1. BST 50/50 (space group P4/mmm): GGA-PBE (remark: doubtful) m$_h$* (harmonic average over directions) 1.091 mₑ
2. AgCuSn$_2$ (space group P3m1): MACE-MPA-0 (machine-learned potential) (remark: without LO-TO splitting) highest-frequency Γ mode without LO–TO splitting 166 cm⁻¹
3. Ti$_7$NiSi$_8$ (space group Pm), -2.4% biaxial strain in the (001) plane: GGA-PBEsol calculated bandgap 0.00 eV
4. Sr2RuSnO6 (space group P4/mmm, tetragonal): SevenNet-l3i5 (machine-learned potential) enthalpy of formation -1.93 eV per atom
5. Hf$_2$ZrCN$_2$ (space group P3m1): TPSS (remark: doubtful: it includes the strain energy of another functional's geometry) enthalpy of formation -1.64 eV per atom
6. VNbO4 (space group I-4m2), -1% biaxial strain in the (001) plane: GGA-PBEsol calculated bandgap 0.00 eV
7. GaAlAs2 (space group P3m1): r²SCAN ρ 4.483 g/cm3, average nearest-neighbor distance ⟨d$_{NN}$⟩ 2.454 Å, a-axis lattice constant 4.001 Å, lattice parameter c 6.588 Å, mean distance between the arsenic site and the 4 closest atoms 2.457 Å
8. wurtzite aluminium antimonide, +1.6% biaxial strain in the (0001) plane: GGA-PBEsol lowest ω$_{opt}$(Γ) (< 0 if imaginary) 44.50 cm⁻¹
9. cubic cesium lead tribromide (space group Pm-3m): GW (G0W0@PBE) calculated bandgap 2.54 eV
10. GeBi2Se2Te2 (space group Imm2): RPBE (remark: doubtful: the gap is so narrow that the bands may be crossed or inverted) calculated bandgap 0.06 eV
11. 2H-WSSe (space group P63mc): GW (G0W0@PBE) calculated minimum direct band gap 2.184 eV; vs measured: WSSe (alloy, P63/mmc): optical gap 1.77 eV (1 layer, micro-photoluminescence peak)
12. Ga$_5$BN$_4$As$_2$ (space group P3m1): GGA-PBEsol enthalpy of formation -0.29 eV per atom
13. Ga$_2$Al$_2$P$_3$As (space group Pm): GFN1-xTB (tight binding) average volume per atom 22.0 Å³ per atom
14. LiNi$_2$Sn (space group Fm-3m), +1% biaxial strain in the (110) plane: GGA-PBE calculated bandgap 0.00 eV
15. WHfS4 (space group P-6m2): rVV10 DOS near E$_F$ (about ±0.2 eV) 0.231 states/eV per atom
16. Cs$_3$LuBr$_6$ (space group Fm-3m): GGA-PBEsol calculated minimum direct band gap 4.054 eV
17. HfZr$_3$Ti$_2$N$_6$ (space group Amm2), +3% biaxial strain in the (001) plane: r²SCAN calculated bandgap 0.00 eV
18. MgTaO$_3$ (space group Pm-3m): GGA-PBEsol enthalpy of formation -2.33 eV per atom
19. ScCu2InO4 (space group P-3m1), +2% biaxial strain in the (0001) plane: GGA-PBEsol strain energy 6.456 meV atom⁻¹, average in-plane normal stress (+ tensile, − compressive) 3.871 GPa
20. NaYGe$_2$O$_6$ (space group P4/mmm): GGA-PBEsol effective mass of electrons 0.21 mₑ
21. cuprite dicopper oxide: GGA-PBEsol lowest ω$_{opt}$(Γ) (< 0 if imaginary) 67.54 cm⁻¹
22. Na2CaNI (space group P4/mmm), -3% uniaxial strain along [100]: mBJ calculated minimum direct band gap 1.332 eV
23. Cs$_2$LiLuCl$_6$ (space group R-3m): HSE calculated minimum direct band gap 6.810 eV
24. NbSSe (space group P3m1), +0.8% biaxial strain in the (0001) plane: GFN1-xTB (tight binding) calculated bandgap 0.00 eV